compound & space group & case & functional & remark & volume [Å³/atom] & measured \\
\hline
monoclinic Nb₃Si₄C₅Ge₂ & Cm & - & MACE-MPA-0 (machine-learned potential) & - & 12.7 & - \\
CdSn2ZnO4 & Imm2 & at 6 GPa & LDA & - & 14.1 & - \\
In2ClI & Amm2 & -0.75% uniaxial strain along [010] & LDA & - & 30.4 & - \\
ZrTaNb2N4 & P3m1 & - & LDA & - & 10.6 & - \\
AgPd2AuIn2 & P3m1 & +0.8% biaxial strain in the (11-20) plane & PET-OMAD-S (machine-learned potential) & - & 17.1 & - \\
trigonal Al₂InGa₃N₃Sb₃ & P31m & - & r2SCAN & - & 19.9 & - \\
orthorhombic ordered Sn₀.₅Si₀.₅O₂ & Cmmm & - & PBE+D3 & - & 10.3 & - \\
tetragonal CeAl₄ & I4/mmm & - & rev-vdW-DF2+U & - & 20.2 & - \\
cubic KSn₂ & Fd-3m & - & r2SCAN & - & 31.2 & - \\
rhombohedral GaAlO₃ & R3c & - & MACE-MPA-0 (machine-learned potential) & - & 9.3 & - \\
Li4Mg & C2/m & +1.5% biaxial strain in the (001) plane & MEAM (force field) & - & 21.7 & - \\
orthorhombic PdPtS₂ & Pmm2 & - & PBEsol & - & 18.3 & - \\
orthorhombic Pt₃Pd₃GeSi₂ & Amm2 & biaxially strained by -2.4% in the (001) plane & PBEsol & - & 14.4 & - \\
Sc4Mn3Ga16 & P4/mmm & - & PBE & - & 17.0 & - \\
tetragonal Sr₂TiSnO₆ & P4/m & biaxially strained by -0.75% in the (110) plane & PET-OMat-S (machine-learned potential) & - & 12.9 & - \\
wurtzite CuCl & - & -1.6% [1-100] uniaxial strain & PBE & - & 19.9 & unstrained CuCl (P63mc): volume = 21.25 Å³/atom (diffraction) \\
trigonal Se & - & biaxially strained by -1% in the (0001) plane & PBE+D3(BJ) & doubtful: it relaxed to a cell whose proportions differ from the given one's by over 8% & 24.1 & unstrained Se (P3121): volume = 26.10 Å³/atom (diffraction) \\
Sr3ZrTi2O9 & P4/mmm & +1.6% biaxial strain in the (001) plane & rigid-ion Morse (force field) & - & 13.2 & - \\
rhombohedral GeTe & - & biaxially strained by +2% in the (0001) plane & PBE & - & 29.3 & unstrained GeTe (Fm-3m): volume = 27.16 Å³/atom (diffraction) \\
3R-MoSSe & R3m & - & GFN1-xTB (tight binding) & doubtful: it relaxed to a cell whose proportions differ from the given one's by over 8% & 18.6 & - \\
PbCdSSe & P4/mmm & - & PET-OMat-S (machine-learned potential) & - & 25.7 & - \\
GeSi3O8 & C2/m & +2.25% biaxial strain in the (010) plane & PBE & - & 8.7 & - \\
monoclinic YV₃ZnO₈ & Cc & - & PBE+U & - & 12.2 & - \\
AlB2-type MgB₂ & P6/mmm & - & r2SCAN & - & 9.5 & volume = 9.68 Å³/atom (diffraction) \\